Computed values

- cubic Laves phase SrAl$_{2}$, (111) slab, terminated by half a layer of Al, with Sr beneath: DFT (r2SCAN) work function 2.22 eV
- IrTe$_{2}$ (C2/m, No. 12), (20$\bar{1}$) slab, Te-terminated, with Te and Ir beneath: DFT (r2SCAN) work function 5.11 eV [expt.: IrTe2 (P-3m1): work function = 5.3 eV (single crystal, (001) face, 298 K, photoemission secondary-electron edge)]